MnP-type nickel monosilicide, (100) surface, 5.2 Å slab
functional: DFT (PBE)
surface energy: 2.1 J/m²

Ag5PS4Cl2 [#38]
functional: DFT (PBE)
lattice constant a: 7.447 Å
lattice constant b: 11.23 Å
lattice constant c: 6.354 Å
density: 4.808 g/cm³
mean distance to the nearest neighbour: 2.352 Å
mean distance from Cl to its 3 nearest neighbours: 2.635 Å
lab value: a = 7.44, b = 11.17, c = 6.3 Å (single crystal, 296 K, single-crystal X-ray diffraction, on the paper's own axes)

Hf3ZrO8 [Amm2], neutral Hf interstitial, 24-atom cell
functional: RPBE
calculated widest gap near the Fermi level: 2.404 eV
calculated gap between filled and empty levels: 0.950 eV

Zn3GaBN4 [Cc]
functional: PBE+D3(BJ)
hole mass (harmonic mean over directions): 0.974 m_e

YAlN2 [P3m1], C substituting for N (site 6 of 6), 5.56% C
functional: DFT (PBEsol)
lattice constant a: 3.203 Å
lattice constant c: 15.36 Å
mean distance from the doped site to its 6 nearest neighbours: 2.211 Å
change in volume per atom: 0.689 %

alpha-gallium, (010) surface, 15.3 Å slab
functional: DFT-LDA
remark: doubtful: it includes the strain energy of another functional's geometry
surface energy: 1.2 J/m²
lab value: Ga (Cmce): mean surface energy = 0.77 J/m² (293 K)

CaBe2Ge2 [#129]
functional: DFT (PBEsol)
lattice constant a: 3.997 Å
lattice constant c: 9.805 Å
lab value: a = 4.02, c = 9.92 Å (diffraction)

CoPd [#12]
functional: DFT (PBEsol)
density of states within about 0.2 eV of the Fermi level: 1.124 states/eV per atom
mean Fermi velocity: 2.797 10⁵ m/s
spin polarisation near the Fermi level: -76.91 %
largest spin moment on one atom: 1.967 μB
lab value: Co0.5Pd0.5 (alloy, Fm-3m): ordered moment = 1.97 μB (for Co, magnetic diffuse neutron scattering)

InAlN2 [#156]
functional: DFT (PBEsol)
bulk modulus: 162 GPa

hexagonal lanthanum chloride, neutral Cl-site vacancy (V_Cl), La-rich case, periodic cell with 24 atoms
functional: DFT (PBE)
remark: doubtful: it includes the strain energy of another functional's geometry
formation energy: 0.6 eV

InAl3As4 [#8], (010) surface, 10.2 Å slab
functional: HSE06@PBE
ionization energy: 5.7 eV

vacancy-ordered double perovskite rubidium hexabromostannate, substitutional Pb on the Sn site (Pb_Sn), substitution level 1/4
functional: PET-OMat-S+D3(BJ) (machine-learned potential)
substitution energy: 1.4 eV

WMo3S3Te5 [#1], substitutional F on the S site (F_S) (site 3 of 3), substitution level 1/6
functional: r²SCAN+rVV10
lattice constant a: 3.410 Å
lattice constant b: 5.834 Å
lattice constant c: 13.96 Å
mean distance from the doped site to its 3 nearest neighbours: 2.367 Å
change in volume per atom: -0.553 %

HfSiC2 [#156], substitutional N on the C site (N_C) (next to 1 Hf and 3 Si), substitution level 1/18
functional: DFT (PBEsol)
remark: doubtful
substitution energy: -1.0 eV

rock-salt CaSe [Fm-3m]
functional: SevenNet-l3i5 (machine-learned potential)
formation energy: -2.0 eV per atom
lab value: formation enthalpy = -368.2 kJ/mol (B1, 298.15 K)

K6BiSbS8 [#8]
functional: mBJ
calculated band gap: 2.0 eV

Al4AsP3 [#215]
functional: DFT (PBEsol)
density: 2.719 g/cm³
mean distance to the nearest neighbour: 2.385 Å
lattice constant a: 5.522 Å
mean distance from P to its 4 nearest neighbours: 2.378 Å
mean distance from As to its 4 nearest neighbours: 2.433 Å

In4PAs2Sb [#38]
functional: HSEsol
calculated gap between filled and empty levels: 0.025 eV

CSi3 [R3m], (11-20) surface, 6.7 Å film
functional: WC
remark: doubtful: it includes the strain energy of another functional's geometry
surface energy: 1.2 J/m²

Sn2S3Se [#156], substitutional Br on the S site (Br_S) (site 3 of 3), substitution level 1/12
functional: MACE-MPA-0+D3(BJ) (machine-learned potential)
substitution energy: -0.2 eV

B2 AuMg
functional: PET-OMat-S (machine-learned potential)
formation energy: -0.6 eV per atom

monoclinic ZrO2 [P21/c], (010) surface, 5.2 Å film
functional: DFT (PBE)
calculated band gap: 2.1 eV
lab value: bulk ZrO2 (P21/c): band gap = 5.5 eV

Sn4SiGe3 [Pm], neutral Sn vacancy (site 1 of 4), 32-atom cell, from the pure elements
functional: DFT (PBE)
remark: doubtful: it includes the strain energy of another functional's geometry
formation energy: 1.8 eV

ThCr2Si2-type SrCo2P2 [I4/mmm], (101) surface, 7.1 Å film
functional: DFT (PBE)
density of states within about 0.2 eV of the Fermi level: 0.532 states/eV per atom
largest spin moment on one atom: 0.000 μB